Calculated properties

1. MnPt7 (I4/mmm), +1.5% uniaxial strain along [110]: LDA (VWN) density of states within about 0.2 eV of the Fermi level 1.169 states/eV per atom, spin polarisation near the Fermi level 25.01 %, largest spin moment on one atom 3.554 μB
2. Cr-Pt-Cu compound Cr2Pt9Cu (P4/mmm, No. 123): vdW-DF2 magnetic moment 0.39 μB/atom
3. C6H4ClNO (P2_1, No. 4), -1% biaxial strain in the (100) plane: mTASK computed smallest direct gap 1.405 eV
4. LaBr3 (lanthanum bromide) (P6_3/mmc, No. 194): DFT (PBEsol) volume 27.9 Å³/atom [experiment: LaBr3 (P63/m): volume 30.98 Å³/atom (diffraction)]
5. In2BeSiN4 (I-42m, No. 121): PET-OMat-S (machine-learned potential) shear modulus (Hill average) 87.08 GPa, Young's modulus (Hill average) 219.8 GPa, elastic constant C11 235.4 GPa, elastic constant C12 96.19 GPa, elastic constant C13 119.7 GPa, elastic constant C33 245.8 GPa
6. CdCu2GeS2Te2 (Ama2, No. 40), +1.6% biaxial strain in the (100) plane: MACE-MPA-0 (machine-learned potential) energy relative to the unstrained cell 3.157 meV/atom, mean in-plane stress, positive in tension 1.267 GPa
7. VMo8 (I4/mmm), +1.6% biaxial strain in the (001) plane: r2SCAN meta-GGA strain normal to the (001) plane -1.018 %
8. Ta3Si5C8 (P3m1, No. 156): HSE06 hybrid DFT density of states within about 0.4 eV of the Fermi level 0.203 states/eV per atom
9. SbNS2Cl6 (Immm), at 4 GPa: PET-OMat-S+D3(BJ) (machine-learned potential) volume 21.6 Å³/atom [experiment: SbNS2Cl6 (Immm) at ambient pressure: volume 26.22 Å³/atom (diffraction)]
10. beryllium tin zinc telluride (BeSn2ZnTe4) (C2/m, No. 12), -2% biaxial strain in the (001) plane: MACE-MPA-0 (machine-learned potential) volume 25.9 Å³/atom
11. Cr-Fe-Ni compound Cr6FeNi5 (Immm, No. 71): DFT (PBEsol) formation energy 0.30 eV/atom
12. Li2RhGa (F-43m), +2.4% biaxial strain in the (001) plane, other dimensions held: HSE06 hybrid DFT density of states within about 0.2 eV of the Fermi level 0.279 states/eV per atom, mean Fermi velocity 9.307 10⁵ m/s, energy relative to the unstrained cell 7.318 meV/atom, mean in-plane stress, positive in tension 3.879 GPa
13. Ag-Cu-Sn compound Ag8CuSn3 (P3m1, No. 156), at 0.5 GPa: DFT-LDA (remark: doubtful) density of states within about 0.4 eV of the Fermi level 0.356 states/eV per atom
14. AgNa2AsSeS3 (Cm, No. 8): HSE06 hybrid DFT onset of strong absorption (10 per μm) 2.260 eV, reflectance at 589 nm 27.00 %, refractive index at 589 nm 3.154, extinction coefficient at 589 nm 0.162, refractive index at 193 nm 2.175, extinction coefficient at 193 nm 0.950
15. tantalum platinum sulfide (TaPtS4) (P2/m, No. 10), at 2 GPa: HSE06+D3(BJ) volume 17.9 Å³/atom
16. vanadium niobium oxide (VNbO4) (P2_1/m, No. 11), +2.25% shear strain between [001] and [100]: AM05 computed band gap 0.00 eV
17. Ta-Zn-Pd compound TaZnPd6 (P-6m2, No. 187): r2SCAN+rVV10 density of states within about 0.2 eV of the Fermi level 0.271 states/eV per atom
18. LaRhSiP (P4/nmm): PET-OMat-S (machine-learned potential) bulk modulus 98 GPa
19. Sr4N2FBr (R-3m, No. 166): DFT (PBEsol) (remark: doubtful) hole mass (harmonic mean over directions) 2.485 m_e
20. InSbSiTe4, isolated sheet, on the lattice of InSbGeTe4: vdW-DF (remark: doubtful) ionization potential 4.51 eV
21. W (tungsten), -0.5% uniaxial strain along [110]: EAM (force field) volume 15.4 Å³/atom [experiment: unstrained W (Im-3m): volume 15.85 Å³/atom (diffraction)]
22. ZrTaCN (R-3m, No. 166): DFT (PBEsol) formation energy -1.22 eV/atom
23. V3NbNi2 (P4/mmm): SevenNet-l3i5 (machine-learned potential) bulk modulus 190 GPa
24. Li-Nb-Fe-Sn compound LiNbFeSn (F-43m, No. 216), -0.5% biaxial strain in the (001) plane: DFT (PBEsol) volume 14.0 Å³/atom
25. Ga2AlP3 (Cm), at 2 GPa: GLLB-SC hole mass (harmonic mean over directions) 0.363 m_e
26. lanthanum nickel germanide (LaNi4Ge) (Cmmm, No. 65): SOGGA density of states within about 0.2 eV of the Fermi level 0.662 states/eV per atom
27. C2H2N4O12 (P2_1/c, No. 14), +2.4% biaxial strain in the (010) plane, other dimensions held: r2SCAN meta-GGA (remark: doubtful) hole mass (harmonic mean over directions) 4.854 m_e
28. scandium aluminum nitride (Sc4Al3N7) (R3m, No. 160): HSE06 hybrid DFT electron effective mass 0.40 m_e
29. Ge2SnS2Te (I4/mmm): PET-MAD-S 1.6 (machine-learned potential) formation energy -0.08 eV/atom
30. calcium bismuth tin oxide (CaBi2SnO6) (P-6m2, No. 187): DFT (PBEsol) formation energy -1.63 eV/atom
31. TiPt3TeSe7 (Cm, No. 8), -0.8% biaxial strain in the (001) plane: rev-vdW-DF2 computed band gap 0.00 eV
32. Hf-Mn-Ru compound Hf2MnRu3 (R-3m, No. 166): DFT (PBEsol) magnetic moment 0.31 μB/atom